Calculated properties

PdTl2F3Br (space group Amm2, No. 38), [001], [100] shear strain component = +2.25% by DFT (PBEsol) → calculated Eg (direct) 1.137 eV
BeZn4Se2Te3 (space group R3m) by DFT (PBEsol) → calculated Eg (direct) 0.743 eV
Ag2SbInSe4 (space group Ama2, No. 40) by HSE06 hybrid DFT → calculated Eg (direct) 0.931 eV
kesterite SnZnCu2Se4, biaxial ε∥ = +0.75%, (110) plane by r2SCAN meta-GGA (remark: doubtful: the gap is so narrow that the bands may be crossed or inverted) → calculated Eg (direct) 0.072 eV [experiment: unstrained SnZnCu2Se4 (kesterite, I-4): band gap = 1.05 eV (300 K, direct)]
delafossite CuInO2 (space group R-3m), -1.5% uniaxial strain along [1-100], other dimensions held by HSE06 hybrid DFT → calculated Eg (direct) 2.694 eV
NaSbO3 (space group Cmcm), -2% uniaxial strain along [010] by LAK → calculated Eg (direct) 2.047 eV [experiment: unstrained NaSbO3 (ilmenite, R-3): band gap = 3.6 eV]
C2Cl16Si6 (space group P-1, No. 2), pressure: 3 GPa by HSE06+D3(BJ) → calculated Eg (direct) 5.800 eV
C12H14Ru (space group P2_12_12_1, No. 19), pressure: 1.5 GPa by r2SCAN+SOC → calculated Eg (direct) 3.214 eV
ZrHf2Sr2O8 (space group C2/m, No. 12) by evGW0@PBEsol → calculated Eg (direct) 6.704 eV
Cd2PbK2Te4 (space group C2/m, No. 12), +1% uniaxial strain parallel to [100] by HSE06 hybrid DFT → calculated Eg (direct) 1.935 eV, elastic strain energy 0.333 meV atom⁻¹, σ (uniaxial, tension positive) 0.358 GPa
brownmillerite-type Al2Ca2O5, pressure: 4 GPa by MGGAC → calculated Eg (direct) 4.730 eV
Zn2Cd4S3Te3 (space group Cm, No. 8) by GW (G0W0@r2SCAN) → calculated Eg (direct) 1.152 eV
MnGeO2 (space group Cmc2_1, No. 36) by rev-vdW-DF2 → calculated Eg (direct) 0.787 eV
MgSn3C4N8 (space group R-3m) by DSH → calculated Eg (direct) 2.952 eV
Ca3SiO (space group Imma), -3% biaxial strain in the (010) plane by HSE03 → calculated Eg (direct) 0.155 eV [experiment: unstrained Ca3SiO (Imma): band gap = 0.87 eV (powder, diffuse reflectance)]
Hg2GeTe4 (space group I-4, No. 82), biaxial ε∥ = -1%, (100) plane by r2SCAN meta-GGA → calculated Eg (direct) 0.393 eV [experiment: unstrained Hg2GeTe4 (I-4): band gap = 0.4 eV (polycrystal, Goldsmid-Sharp estimate from the measured Seebeck maximum)]
Sr2CaBN3 (space group P4/mmm) by HSE06 hybrid DFT → calculated Eg (direct) 1.716 eV
SeO2 (space group P42/mbc) by mBEEF → calculated Eg (direct) 4.248 eV
Hg4Zn4SeSTe6 (space group P1), +3.6% biaxial strain in the (001) plane by M08-SO → calculated Eg (direct) 1.934 eV
Al8P7As (space group Fmm2), on the lattice of Ga8P7As by HSE06 hybrid DFT → calculated Eg (direct) 2.220 eV
AlGaN2 (space group P3m1), -2.4% uniaxial strain along [0001] by HSE06@PBE → calculated Eg (direct) 4.307 eV
RhAuSe2 (space group P6_3/mmc, No. 194) by r2SCAN+rVV10 → calculated Eg (direct) 0.913 eV
C2H6Cl5SeTa (space group Cmc21), +2% biaxial strain in the (001) plane by HSE06+D3 → calculated Eg (direct) 3.350 eV
C34H44 (space group P-1, No. 2), pressure: 0.5 GPa by DFT-LDA → calculated Eg (direct) 1.477 eV